{"formula": "Mg3Li2Au", "sg": "P-3m1", "xc": "PBEsol", "mean atomic volume [Å^3/atom]": 17.8}
{"formula": "orthorhombic Ce2Ni5Cu5", "sg": "Amm2", "xc": "PBE", "mean atomic volume [Å^3/atom]": 14.5}
{"formula": "monoclinic Ta2Nb2AsP3", "sg": "Cm", "xc": "PBE", "mean atomic volume [Å^3/atom]": 16.3}
{"formula": "orthorhombic CdZnSSe", "sg": "Pmm2", "xc": "PBE+U", "mean atomic volume [Å^3/atom]": 24.8}
{"formula": "Ga4As3P", "sg": "P-43m", "xc": "PBE+D3(BJ)", "mean atomic volume [Å^3/atom]": 22.5}
{"formula": "FeSi-type PtAl", "xc": "MEAM (force field)", "mean atomic volume [Å^3/atom]": 14.5}
{"formula": "tetragonal Cs2InAlBr4Cl2", "sg": "I4/mmm", "xc": "PBE", "mean atomic volume [Å^3/atom]": 35.6}
{"formula": "tetragonal La3In4I", "sg": "I4/mcm", "xc": "PBEsol", "mean atomic volume [Å^3/atom]": 28.5}
{"formula": "C54 TiGe2", "sg": "Fddd", "xc": "PBE", "mean atomic volume [Å^3/atom]": 16.2, "lab value": "volume 15.97 Å³/atom (diffraction)"}
{"formula": "PdPt3As8", "sg": "R-3", "xc": "r2SCAN", "mean atomic volume [Å^3/atom]": 18.1}
{"formula": "monoclinic Hf2SiGeO8", "sg": "Cm", "xc": "PBE", "mean atomic volume [Å^3/atom]": 26.5}
{"formula": "hcp Na", "xc": "PBEsol", "remark": "doubtful", "mean atomic volume [Å^3/atom]": 35.5, "lab value": "volume 37.81 Å³/atom (5 K, diffraction)"}
{"formula": "tetragonal AlGaP2", "sg": "P-4m2", "xc": "PET-MAD-S 1.6 (machine-learned potential)", "mean atomic volume [Å^3/atom]": 20.4}
{"formula": "Cu5Al", "sg": "P2/m", "xc": "PBE", "mean atomic volume [Å^3/atom]": 12.4}
{"formula": "BeBrCl", "sg": "Ima2", "xc": "PET-OMAD-S+D3(BJ) (machine-learned potential)", "mean atomic volume [Å^3/atom]": 22.8}
{"formula": "GaAl2N3", "sg": "Imm2", "xc": "PBE+D3(BJ)", "mean atomic volume [Å^3/atom]": 10.8}
{"formula": "monoclinic ScIn3O6", "sg": "Pc", "xc": "SCAN", "mean atomic volume [Å^3/atom]": 12.1}
{"formula": "tetragonal Pb4Zr2TiSnO12", "sg": "I4mm", "xc": "MACE-MPA-0+D3(BJ) (machine-learned potential)", "mean atomic volume [Å^3/atom]": 14.1}
{"formula": "monoclinic CdYO2Br", "sg": "P21/m", "xc": "MACE-MPA-0 (machine-learned potential)", "mean atomic volume [Å^3/atom]": 21.8}
{"formula": "wurtzite CdSe", "sg": "P63mc", "xc": "PBEsol", "mean atomic volume [Å^3/atom]": 28.1, "lab value": "volume 28.05 Å³/atom (diffraction)"}
{"formula": "tetragonal Zn2TeSe", "sg": "P-4m2", "xc": "r2SCAN", "mean atomic volume [Å^3/atom]": 25.6}
{"formula": "cubic PdTe2", "sg": "Pa-3", "xc": "MACE-MPA-0 (machine-learned potential)", "mean atomic volume [Å^3/atom]": 25.1, "lab value": "PdTe2 (P-3m1): volume 23.90 Å³/atom (113 K, diffraction)"}
{"formula": "fcc Co", "xc": "PBE", "mean atomic volume [Å^3/atom]": 10.9, "lab value": "volume 11.13 Å³/atom (291 K, diffraction)"}
{"formula": "In9Ga3Se9Te2S", "sg": "P31m", "xc": "MACE-MPA-0+D3(BJ) (machine-learned potential)", "mean atomic volume [Å^3/atom]": 29.2}